Simulation summary

[DFT (r2SCAN)] spinel CoNi2S4 (Fd-3m), +1.2% biaxial strain in the (001) plane: average DOS within approximately ±0.4 eV of the Fermi level = 0.501 states/eV per atom, E_strained − E_unstrained = 3.222 meV atom⁻¹, average of the two in-plane principal stresses (tension taken as positive) = 2.876 GPa
[PBE+U] RbLiCoO2 (Cccm): V/N = 14.2 Å^3/atom
[DFT (PBE)] Ga3ScO6 (Cm), -3.6% biaxial strain in the (001) plane: V/N = 11.1 Å^3/atom
[revPBE+D3(BJ)] ZnGeN2 (P3m1), on the lattice of ZnSiN2: Voigt–Reuss–Hill shear modulus = 58.49 GPa, Young's modulus (Voigt–Reuss–Hill average) = 162.9 GPa, elastic modulus C11 = 349.6 GPa, elastic modulus C12 = 204.9 GPa, elastic modulus C13 = 174.8 GPa, elastic modulus C33 = 490.4 GPa
[DFT (PBE)] Sc2Ti5Ni21 (P-3m1): V/N = 11.9 Å^3/atom
[DFT (PBE)] SrFeNO2 (P4/mmm), -2% biaxial strain in the (001) plane: V/N = 11.1 Å^3/atom
[rev-vdW-DF2] CdI2-type PdTe2 (remark: doubtful): ⟨vF⟩ = 6.168 10⁵ m/s, product of resistivity and electron mean free path along the c direction = 14.55 10⁻¹⁶ Ω m²
[DFT (PBEsol)] In2AlP2Sb (Imm2), -3% biaxial strain in the (001) plane: E_strained − E_unstrained = 14.44 meV atom⁻¹, average of the two in-plane principal stresses (tension taken as positive) = -2.889 GPa
[PET-MAD-S 1.6 (machine-learned potential)] GeSi3 (R3m): E_form = 0.00 eV atom⁻¹
[DFT (r2SCAN)] BaMnSb2 (I4/mmm), +2.4% biaxial strain in the (100) plane: largest local magnetic moment (spin contribution) = 4.049 μ_B; vs lab value: BaMnSb2 (I4/mmm): ordered moment 3.95 μB (for Mn, at 4 K, by neutron diffraction, on a single crystal)
[PET-OMAD-S (machine-learned potential)] AgY2Ge2 (P4/mbm), +2% biaxial strain in the (100) plane: V/N = 21.3 Å^3/atom
[DFT (r2SCAN)] TaWS4, freestanding sheet: electron work function = 6.00 eV